C2 Hf1 N4 in Pbcn by r2SCAN shifted to the HSE06 gap -> n$_∞$ 2.01, high-frequency dielectric constant 4.04, refractive index at 589 nm 2.10, optical birefringence (λ → ∞) 0.595, birefringence (λ = 589 nm) 0.688, reciprocal dispersive power 15
Bi2 O1 Sr4 in I4/mmm by r2SCAN shifted to the HSE06 gap with spin–orbit coupling -> n$_∞$ 2.91, high-frequency dielectric constant 8.46, refractive index at 589 nm 3.30, optical birefringence (λ → ∞) 0.137, birefringence (λ = 589 nm) 0.297, direct absorption onset at α = 1 μm⁻¹ 1.15 eV
C-type GaP$_3$O$_9$ by r2SCAN shifted to the HSE06 gap -> n$_∞$ 1.61, high-frequency dielectric constant 2.58, refractive index at 589 nm 1.62, optical birefringence (λ → ∞) 0.015, birefringence (λ = 589 nm) 0.016, reciprocal dispersive power 84
C14H10Cl4Fe2N8 in P21/c by r2SCAN+rVV10 shifted to the HSE06 gap -> n$_∞$ 1.86, high-frequency dielectric constant 3.47, refractive index at 589 nm 1.92, optical birefringence (λ → ∞) 0.383, birefringence (λ = 589 nm) 0.428, reciprocal dispersive power 16
Mo2O2(PO4)(P2O7) in P-1 by r2SCAN+U shifted to the HSE06 gap -> n$_∞$ 1.82, high-frequency dielectric constant 3.32, refractive index at 589 nm 1.88, optical birefringence (λ → ∞) 0.151, birefringence (λ = 589 nm) 0.185, direct absorption onset at α = 1 μm⁻¹ 1.44 eV
Cs3NaPt2(CN)8·3H2O in C2/c by r2SCAN+rVV10 shifted to the HSE06 gap -> n$_∞$ 1.76, high-frequency dielectric constant 3.10, refractive index at 589 nm 1.82, optical birefringence (λ → ∞) 0.130, birefringence (λ = 589 nm) 0.067, reciprocal dispersive power 14
Al1 F5 Rb2 in P4/mmm by r2SCAN shifted to the HSE06 gap -> n$_∞$ 1.37, high-frequency dielectric constant 1.88, refractive index at 589 nm 1.38, optical birefringence (λ → ∞) 0.006, birefringence (λ = 589 nm) 0.007, reciprocal dispersive power 120
Ba2 O6 Os1 Sm1 in Fm-3m by r2SCAN shifted to the HSE06 gap (remark: 4f levels left out) -> n$_∞$ 2.21, high-frequency dielectric constant 4.90, refractive index at 589 nm 2.37, direct absorption onset at α = 1 μm⁻¹ 2.79 eV, theoretical absorption onset energy minus bandgap 0.91 eV, direct absorption onset at α = 10 μm⁻¹ 2.89 eV
M-type LuTaO$_4$ by r2SCAN shifted to the HSE06 gap -> n$_∞$ 2.07, high-frequency dielectric constant 4.28, refractive index at 589 nm 2.10, optical birefringence (λ → ∞) 0.096, birefringence (λ = 589 nm) 0.104, reciprocal dispersive power 44 [experiment: LuTaO4 (M'-type fergusonite, P2/a, P2/c): electronic permittivity 4.18 (ceramic, 300 K, infrared reflectivity fit)]
Mn3 Ni2 O8 in C2/m by r2SCAN+U shifted to the HSE06 gap -> n$_∞$ 2.46, high-frequency dielectric constant 6.05, refractive index at 589 nm 2.62, optical birefringence (λ → ∞) 0.152, birefringence (λ = 589 nm) 0.177, reciprocal dispersive power 11